Computed values

Within HSEsol, Au (Fm-3m) is found to have a theoretical band gap of 0.00 eV. Experimentally, Au (Fm-3m) has a band gap of 0 eV (a metal, no gap). Ba₂Pt₃CuSn₄ (P4̄m2, no. 115) was studied in HSE, where its formation energy equals -0.78 eV/atom. Na₂GaI₃ (C2/c, no. 15) was studied in HSE, where its volume equals 35.2 Å³/atom. Within SevenNet-l3i5 (machine-learned potential), Pd6IrPt (P4/mmm) is found to have a lowest optical phonon at the zone centre (negative if imaginary) of 87.46 cm⁻¹.